Calculated properties

Compound & Symmetry & Case & Method & Remark & Formation energy from the elements [eV/atom] & observed \\
\hline
cubic FeCo3 & Pm-3m, cubic & - & PBEsol & - & 0.03 & - \\
Sn2S3Se & Cm & sheet, 1 layer & PBE+D3(BJ) & - & -0.40 & - \\
anatase (titania) & - & - & PBEsol & - & -3.14 & formation enthalpy -939.7 kJ/mol (anatase, 298 K) \\
tetragonal LaSi2TaO8 & I-4m2, tetragonal & - & r2SCAN & doubtful: it includes the strain energy of another functional's geometry & -3.12 & - \\
HfTiO4 & I-4m2 & - & PBE & doubtful: it includes the strain energy of another functional's geometry & -3.28 & HfTiO4 (orthorhombic alpha-PbO2 type, disordered, Pbcn): formation enthalpy -2034 kJ/mol (powder, 298 K, oxide-melt solution calorimetry with tabulated oxide enthalpies) \\
Pt4Al3Ge & R3 & - & PW91 & doubtful: it includes the strain energy of another functional's geometry & -0.81 & - \\
hexagonal Ta2NbN3 & P-62c, hexagonal & - & PBE & - & -1.19 & - \\
orthorhombic IrPtSi2 & Pmc21, orthorhombic & - & LDA & doubtful: it includes the strain energy of another functional's geometry & -0.76 & - \\
trigonal KAgBr2 & P-3m1, trigonal & - & r2SCAN & - & -1.27 & - \\
monoclinic NbWS4 & Cm, monoclinic & - & rev-vdW-DF2 & - & -1.09 & - \\
rhombohedral Li4NCl & R-3m, rhombohedral & - & LDA & doubtful: it includes the strain energy of another functional's geometry & -1.08 & - \\
Mn2SiGe & P21 & - & PBEsol & doubtful: it includes the strain energy of another functional's geometry & -0.35 & - \\
monoclinic Nb2Mo3 & C2/m, monoclinic & - & MACE-MPA-0 (machine-learned potential) & - & -0.08 & - \\
Mg2Zn3O5 & R3m & - & PBEsol & - & -1.97 & - \\
CdIn2Se2S2 & C2 & - & PBEsol & - & -0.56 & - \\
rhombohedral SnHfO3 & R-3, rhombohedral & - & rev-vdW-DF2 & - & -2.76 & - \\